First-principles data

## In4PAs2Sb (R3m), +3% biaxial strain in the (0001) plane
LDA results
volume: 29.6 Å³ per atom

## Ag2AlGaS4 (I-4)
PBE results
electron effective mass: 0.19 electron masses

## Ga4SSe7Tl4 (P3m1), at 2 GPa
rev-vdW-DF2 results
density: 6.763 g/cm³
mean distance to the nearest neighbour: 2.568 Å
mean distance from the Tl site to its first shell of neighbours: 2.660 Å

## W3Mo (C2/m), R-3m order
PBE+SOC results
density of states within about 0.4 eV of the Fermi level: 0.517 states/eV per atom

## cubic F6MnZr
RPBE results
magnetic moment: 0.62 μB per atom

## CdGe4O10Zn (Amm2), -1.6% biaxial strain in the (001) plane
PET-OMAD-S+D3(BJ) (machine-learned potential) results
remark: doubtful: it relaxed to a cell whose proportions differ from the given one's by over 8%
volume: 11.0 Å³ per atom

## AgLiPtSn (F-43m)
MACE-MPA-0 (machine-learned potential) results
formation energy: -0.44 eV per atom

## Ba2HfMnO6 (P4/mmm)
r²SCAN+rVV10 results
remark: not the ground state
largest spin moment on one atom: 2.514 μB

## TaFe2B4 (Immm)
PBEsol results
formation energy: -0.57 eV per atom

## Al7Pt3 (Im-3m), -1% biaxial strain in the (110) plane
LDA results
remark: doubtful
density of states within about 0.4 eV of the Fermi level: 0.256 states/eV per atom
energy relative to the unstrained cell: 1.721 meV/atom

## Br6CsRbSn2 (P4/mmm), +3% biaxial strain in the (100) plane, other dimensions held
HSE06@PBE results
calculated band gap: 1.22 eV

## ZrGe2SiO8 (Cmmm), -0.8% biaxial strain in the (001) plane
HSE06@PBE results
calculated smallest direct gap: 4.089 eV

## Al4As2PSb (Pmm2), on the lattice of Ga4PAs2Sb
PET-OMat-S (machine-learned potential) results
lowest optical phonon at the zone centre (negative if imaginary): 69.65 cm⁻¹

## rutile F2Mn (P42/mnm)
r²SCAN0 results
calculated smallest direct gap: 6.174 eV
largest spin moment on one atom: 4.663 μB
experiment: band gap 9.0 eV (rutile), ordered moment 5.12 μB (for Mn, neutron powder diffraction)

## NaLiMn2S4 (Pmm2), +0.5% biaxial strain in the (001) plane
PBE results
remark: not the ground state
volume: 17.7 Å³ per atom

## O3Pb2 (P21/c), +2.4% uniaxial strain along [100]
HSEsol results
calculated smallest direct gap: 2.100 eV

## CrP2 (P6/mmm)
RPBE results
remark: not the ground state
magnetic moment: 0.73 μB per atom

## MoN5W4 (P-6m2)
PBEsol results
density of states within about 0.2 eV of the Fermi level: 0.554 states/eV per atom

## FeS2Se2Ti2 (C2/m)
GFN1-xTB (tight binding) results
remark: doubtful: it relaxed to a cell whose proportions differ from the given one's by over 8%
density of states at the Fermi level: 2.322 states/eV per atom

## delta-NW, -0.5% biaxial strain in the (11-20) plane
PBEsol results
volume: 10.0 Å³ per atom
experiment: unstrained NW (P-6m2): volume 10.23 Å³/atom (diffraction)

## Sc2In2GaN5 (R3m), +0.75% biaxial strain in the (0001) plane
LDA results
calculated smallest direct gap: 1.972 eV

## RuIr (R-3m)
PBEsol results
volume: 13.7 Å³ per atom

## Ag3Ca3PSb2 (P-6)
PBEsol results
remark: doubtful
elastic constant C44: 42.41 GPa
Poisson's ratio (Hill average): 0.261
longitudinal speed of sound in a polycrystal: 4.388 km/s
transverse speed of sound in a polycrystal: 2.495 km/s
elastic Debye temperature: 294.0 K

## GeSi (R-3m)
LDA results
calculated band gap: 0.22 eV
experiment: Si0.5Ge0.5 (alloy, amorphous): optical gap 1.43 eV (film, hydrogenated a-Si,Ge:H, about 50 at.% Ge, magnetron sputtered, Tauc plot)